First-principles data

| Formula | Space group | Case | Functional | Remark | Result | measured |
|---|---|---|---|---|---|---|
| Al1 Au2 Ba1 Zn1 | I-4m2 | - | HSE06 | - | enthalpy of formation -0.54 eV atom⁻¹ | - |
| Cr5 Ru3 | P4/mmm | - | HSE06 | - | enthalpy of formation 0.77 eV atom⁻¹ | - |
| Ni3 Sn1 | P6_3/mmc | (0001) in-plane biaxial strain of +0.8% | PBEsol | - | volume per atom 12.5 Å³ per atom | unstrained Ni3 Sn1 (P63/mmc): volume 12.89 Å³/atom (diffraction) |
| Pt8 Re1 | I4/mmm | - | LDA | doubtful: it includes the strain energy of another functional's geometry | enthalpy of formation -0.04 eV atom⁻¹ | - |
| As1 Au1 O4 Pb1 | P-1 | - | PBEsol | - | Debye temperature derived from elastic moduli 188.2 K | - |
| Bi4 S3 Sb2 | P-3m1 | - | LDA | - | volume per atom 26.8 Å³ per atom | - |
| Nb1 Rh2 Ti5 | P-4m2 | - | HSE12+SOC | - | density of states N(E) averaged over approximately EF ± 0.2 eV 0.704 states/eV per atom | - |
| B1 TiC | - | [001] axis strained uniaxially by -0.75% | PBEsol | - | room-temperature resistivity 12.2 μΩ-cm | unstrained TiC (face-centred cubic, Fm-3m): resistivity 68 μΩ cm (298 K) |
| tetragonal GeO2 | - | [001] axis strained uniaxially by +1.6% | HSE06 | - | calculated E_gap 3.51 eV | unstrained GeO2 (rutile, P42/mnm): band gap 4.68 eV |
| Ag1 Cu1 | Pm-3m | - | PBEsol | without LO-TO splitting | maximum zone-center phonon frequency (no LO-TO splitting) 200 cm⁻¹ | - |
| Au6 Sn1 W1 | P4/mmm | - | optB86b-vdW | doubtful: it includes the strain energy of another functional's geometry | enthalpy of formation 0.28 eV atom⁻¹ | - |
| TiSe2I2 | C2/m | - | GAM | - | electron effective mass 1.29 m_0 | - |
| Au1 Cd1 Cu1 Si1 Te4 | I-4 | - | r2SCAN+D3(BJ) | - | calculated E_gap 0.43 eV | - |
| Cs2LiAlF6 | P-3m1 | - | optB88-vdW | - | enthalpy of formation -3.53 eV atom⁻¹ | - |
| Al1 Hf1 Ir2 Sr1 | I-4m2 | - | PET-MAD-S 1.6 (machine-learned potential) | - | volume per atom 20.9 Å³ per atom | - |
| Ba1 O2 Zn1 | Cmcm | - | r2SCANh | - | calculated E_gap 3.68 eV | - |